DFT results

When Ti$_3$Nb$_3$Ir$_2$ (space group R32) is calculated with r2SCAN, the length of lattice vector a is 7.161 Å, the lattice parameter c is 8.782 Å, the ρ is 10.30 g/cm3 and the mean distance to the closest neighbouring atom is 2.604 Å.
When CrRh$_2$ (space group P6$_3$/mmc) is calculated with SevenNet-l3i5 (machine-learned potential) (remark: without LO-TO splitting), the top zone-centre optical mode is 360 cm⁻¹.
When Nb$_2$PtNi (space group P4/mmm) is calculated with optB88-vdW, the D(E) averaged from about 0.2 eV below to about 0.2 eV above E$_F$ is 0.799 states/eV per atom.
When TeSe$_2$ (space group C2) (+1.6% uniaxial strain along [010], other dimensions held) is calculated with HSE06+D3, the lowest Γ-point phonon frequency excluding acoustic modes (imaginary reported as negative) is 92.60 cm⁻¹.
We ran SevenNet-l3i5 (machine-learned potential) on Y3Ru2In (space group P4/mmm) (+2% biaxial strain in the (110) plane) (remark: without LO-TO splitting) and found that its top zone-centre optical mode is 180 cm⁻¹.
When Zr$_4$TiHfN$_6$ (space group P3m1) is calculated with r2SCAN, the D(E) averaged from about 0.4 eV below to about 0.4 eV above E$_F$ is 0.323 states/eV per atom.
When ordered W$_{0.5}$Mo$_{0.5}$Ni (space group Pm) is calculated with r2SCAN, the ρ(300 K) is 20.5 μΩ·cm.
When Ga$_2$AsN (space group P-4m2) is calculated with WC (remark: doubtful: it includes the strain energy of another functional's geometry), the excess enthalpy over a mechanical mixture of F-43m GaAs and F-43m GaN is 321.1 meV/atom.
When CoCuSn$_4$ (space group P4/mmm) is calculated with PBEsol (remark: without LO-TO splitting), the top zone-centre optical mode is 188 cm⁻¹.
When ZrS$_2$ (space group Pca2$_1$) is calculated with r2SCAN, the E$_{form}$ is -1.73 eV per atom. Experiment gives ZrS2 (P-3m1) a formation enthalpy of -135.3 kcal/mol (298 K).
We ran r²SCAN+D3(BJ) on ZrWS$_4$ (space group Cm) and found that its calculated band-gap energy is 0.00 eV.
We ran MACE-MPA-0 (machine-learned potential) on Sb$_3$GaN$_4$ (space group P3m1) and found that its C44 is 23.01 GPa, its Hill-averaged Poisson ratio is 0.422, its longitudinal wave velocity of the polycrystalline aggregate is 4.128 km s⁻¹, its S-wave velocity of the polycrystalline material is 1.518 km s⁻¹ and its Debye temperature (elastic) is 203.0 K.
When TiNiGa (space group P-62m) is calculated with TASK, the D(E) averaged from about 0.2 eV below to about 0.2 eV above E$_F$ is 0.561 states/eV per atom.
We ran SG4 on ordered CsPbICl$_{1.5}$Br$_{0.5}$ (space group Amm2) (+5.4% shear strain between [100] and [001]) (remark: without LO-TO splitting) and found that its top zone-centre optical mode is 215 cm⁻¹.
We ran PET-MAD-S 1.6 (machine-learned potential) on Ca$_2$ZnAl$_6$ (space group C2/m) and found that its Voigt–Reuss–Hill shear modulus is 29.87 GPa, its Young's modulus (Voigt–Reuss–Hill average) is 76.48 GPa, its Hill-averaged Poisson ratio is 0.280, its longitudinal wave velocity of the polycrystalline aggregate is 5.870 km s⁻¹, its S-wave velocity of the polycrystalline material is 3.243 km s⁻¹ and its Debye temperature (elastic) is 396.5 K.
When monoclinic HfO$_2$ (-1% biaxial strain in the (010) plane) is calculated with PBEsol, the average volume per atom is 11.1 Å³ per atom. In experiments on unstrained HfO2 (P21/c), the volume is 11.53 Å³/atom (diffraction).
When Na$_2$LaBiSe$_4$ (space group P2/m) is calculated with PBEsol, the average volume per atom is 27.0 Å³ per atom.
When NaFePb$_2$O$_6$ (space group R3) is calculated with HSE06, the maximum local spin moment is 2.686 μ_B.
When AuAl (space group P6$_3$/mmc) (on the lattice of AuSn) is calculated with PBEsol, the D(E) averaged from about 0.2 eV below to about 0.2 eV above E$_F$ is 0.531 states/eV per atom, the mean magnitude of the group velocity on the Fermi surface is 8.269 10⁵ m/s, the polarization-averaged intraband plasma energy is 7.162 eV, the in-plane Drude plasma frequency is 7.404 eV, the c-axis unscreened plasma energy is 6.651 eV and the ⟨ρλ⟩ (orientational average) is 9.446 10⁻¹⁶ Ω m².
When NbSi$_2$ (space group Cmcm) (+2.4% biaxial strain in the (001) plane, other dimensions held) is calculated with MACE-MPA-0 (machine-learned potential), the elastic strain energy is 19.05 meV/atom and the mean in-plane stress (negative in compression) is 8.282 GPa.
When zinc-blende MgSe (space group F-43m) is calculated with r2SCAN, the average volume per atom is 26.2 Å³ per atom.
We ran LDA on ordered Mg$_{0.25}$Cd$_{0.75}$Se$_{0.25}$Te$_{0.25}$S$_{0.5}$ (space group Amm2) and found that its electron effective mass is 0.10 mₑ.
We ran HSE06+D3 on GaBr$_2$I (space group C2/m) (at 2 GPa) and found that its average volume per atom is 33.1 Å³ per atom.
When SiO$_2$ (space group Ibam) (-3.6% uniaxial strain along [100]) is calculated with Tersoff (force field), the average volume per atom is 14.0 Å³ per atom. When unstrained SiO2 (P3221) is measured, the volume is 12.56 Å³/atom (298 K, diffraction).
We ran HSE06 on Ni$_5$ZnSe (space group P4/mmm) (remark: without LO-TO splitting) and found that its top zone-centre optical mode is 290 cm⁻¹.
When AlN is calculated with B1WC, the calculated band-gap energy is 5.51 eV. As measured, it has a band gap of 6.2 eV (wurtzite, 298 K).
When ordered Cd$_{0.5}$Zn$_{0.5}$SiAs$_2$ (space group I-4) is calculated with PET-MAD-S 1.6 (machine-learned potential), the average volume per atom is 22.7 Å³ per atom.
When B$_3$N$_2$P (space group I-4m2) (-0.8% uniaxial strain along [110]) is calculated with PBEsol, the average volume per atom is 7.6 Å³ per atom.
We ran GLLB-SC on Sr$_3$SbBr$_3$ (space group Pm-3m) and found that its electron effective mass is 0.46 mₑ.
We ran r²SCAN+D3(BJ) on ordered GaSe$_{0.5}$S$_{0.5}$ (space group R3m) and found that its length of lattice vector a is 3.669 Å, its lattice parameter c is 47.37 Å, its ρ is 4.520 g/cm3, its mean distance to the closest neighbouring atom is 2.391 Å, its minimum first-shell coordination distance d$_{min}$ of Ga is 2.353 Å and its distance from gallium to the furthest atom in its first coordination sphere is 2.438 Å.
We ran PBEsol on ordered PbZr$_{0.5}$Hf$_{0.5}$O$_3$ (space group R3m) and found that its Debye temperature (elastic) is 349.8 K.
When Ti$_3$Zn$_2$In (space group Cmmm) is calculated with MACE-MPA-0 (machine-learned potential) (remark: without LO-TO splitting), the top zone-centre optical mode is 232 cm⁻¹.